DFT-PBEsol run on CuRhMoW [Pmmm] (remark: without LO-TO splitting) finished: highest Γ-point phonon frequency = 236 cm⁻¹
DFT-PBEsol run on LT-zirconium(IV) molybdate, +2% axial strain in the [010] direction (remark: without LO-TO splitting) finished: highest Γ-point phonon frequency = 997 cm⁻¹
DFT-PBEsol run on Sr3Al2SnGe [Imm2] (remark: without LO-TO splitting) finished: highest Γ-point phonon frequency = 388 cm⁻¹
HSEsol run on Co2SnGe2 [P-3m1] (remark: without LO-TO splitting) finished: highest Γ-point phonon frequency = 342 cm⁻¹
MACE-MPA-0 (machine-learned potential) run on PdY [Cmcm], +1.2% axial strain in the [010] direction (remark: without LO-TO splitting) finished: highest Γ-point phonon frequency = 139 cm⁻¹
MACE-MPA-0 (machine-learned potential) run on Sn7Se2Te5 [C2/m] (remark: without LO-TO splitting) finished: highest Γ-point phonon frequency = 131 cm⁻¹
DFT-r2SCAN run on MgSnBr6 [R-3], -3% biaxial strain in the (0001) plane (remark: without LO-TO splitting) finished: highest Γ-point phonon frequency = 226 cm⁻¹
SevenNet-0 (machine-learned potential) run on SnHf2N [P63/mmc], using the Hf2GeN cell parameters (remark: without LO-TO splitting) finished: highest Γ-point phonon frequency = 475 cm⁻¹
DFT-r2SCAN run on TiHf3O8 [C2/m], under biaxial strain of -2.4% in the (001) plane, other dimensions fixed (remark: without LO-TO splitting) finished: highest Γ-point phonon frequency = 856 cm⁻¹
DFT-HSE06 run on ZrWCoSi2 [I-4m2] (remark: doubtful; without LO-TO splitting) finished: highest Γ-point phonon frequency = 516 cm⁻¹
PET-MAD-S 1.6 (machine-learned potential) run on Pb5SnS5Se [P3m1] (remark: without LO-TO splitting) finished: highest Γ-point phonon frequency = 245 cm⁻¹
MACE-MPA-0 (machine-learned potential) run on GaCuOS [R-3m] (remark: without LO-TO splitting) finished: highest Γ-point phonon frequency = 491 cm⁻¹
DFT-HSE06 run on In2Au4PBi [I4/mmm] (remark: doubtful: it relaxed to a cell whose proportions differ from the given one's by over 8%; without LO-TO splitting) finished: highest Γ-point phonon frequency = 200 cm⁻¹
rVV10 run on tritin tetraoxide [P21/c], +2% axial strain in the [001] direction (remark: without LO-TO splitting) finished: highest Γ-point phonon frequency = 646 cm⁻¹ [expt.: Sn3O4 (monoclinic, P21/c): highest zone-centre phonon = 700 cm⁻¹ (film, 295 K, Raman)]
r2SCAN+D3(BJ) run on AuAgBr2Cl2 [P-1], under biaxial strain of -4.5% in the (001) plane, other dimensions fixed (remark: without LO-TO splitting) finished: highest Γ-point phonon frequency = 349 cm⁻¹
PET-OMAD-S (machine-learned potential) run on AgK2Cs3Sb2 [R-3m], (0001)-plane biaxial strain: -4.5% (remark: without LO-TO splitting) finished: highest Γ-point phonon frequency = 170 cm⁻¹
MACE-MPA-0 (machine-learned potential) run on OsLiCsO4 [I-4] (remark: without LO-TO splitting) finished: highest Γ-point phonon frequency = 868 cm⁻¹
DFT-r2SCAN run on Al4S4TeSe [Imm2] (remark: without LO-TO splitting) finished: highest Γ-point phonon frequency = 494 cm⁻¹
rigid-ion Morse (force field) run on ZrTiGe2O8 [Immm], at 5 GPa (remark: without LO-TO splitting) finished: highest Γ-point phonon frequency = 1036 cm⁻¹
DFT-r2SCAN run on δ′-dititanium nitride [I41/amd] (remark: without LO-TO splitting) finished: highest Γ-point phonon frequency = 634 cm⁻¹
PET-OMAD-S (machine-learned potential) run on Ag3NbTa [Cmcm] (remark: without LO-TO splitting) finished: highest Γ-point phonon frequency = 200 cm⁻¹
PBEsol0 run on K6O2S [P-31m], pressure: 3 GPa (remark: without LO-TO splitting) finished: highest Γ-point phonon frequency = 352 cm⁻¹
HSE06+D3 run on BiSeI [P63mc] (remark: without LO-TO splitting) finished: highest Γ-point phonon frequency = 181 cm⁻¹ [expt.: BiSeI (Pnma): highest zone-centre phonon = 181 cm⁻¹ (film, Raman)]
DFT-PBEsol run on Ba2SrSc [Pmmm] (remark: without LO-TO splitting) finished: highest Γ-point phonon frequency = 121 cm⁻¹
DFT-r2SCAN run on SnNi6Ta [P4/mmm] (remark: without LO-TO splitting) finished: highest Γ-point phonon frequency = 261 cm⁻¹
DFT-r2SCAN run on Ti5NbC6 [P-3m1], +3% strain along [0001], no Poisson relaxation (remark: without LO-TO splitting) finished: highest Γ-point phonon frequency = 707 cm⁻¹
SevenNet-l3i5 (machine-learned potential) run on Zn3Pt2Sr [P6/mmm] (remark: without LO-TO splitting) finished: highest Γ-point phonon frequency = 213 cm⁻¹
DFT-PBEsol run on CoTaO3 [R-3] (remark: without LO-TO splitting) finished: highest Γ-point phonon frequency = 613 cm⁻¹
MACE-MPA-0 (machine-learned potential) run on GaInB2P3Sb [Cm] (remark: doubtful: it relaxed to a cell whose proportions differ from the given one's by over 8%; without LO-TO splitting) finished: highest Γ-point phonon frequency = 492 cm⁻¹
DFT-PBEsol run on ZrOTe [P4/nmm] (remark: without LO-TO splitting) finished: highest Γ-point phonon frequency = 541 cm⁻¹
r2SCAN+D3(BJ) run on PdSe2Br2Cl4 [P-1], pressure: 4 GPa (remark: without LO-TO splitting) finished: highest Γ-point phonon frequency = 398 cm⁻¹
PET-OMAD-S (machine-learned potential) run on ZnBe3SeTe3 [Pm], (100)-plane biaxial strain: +1% (remark: without LO-TO splitting) finished: highest Γ-point phonon frequency = 513 cm⁻¹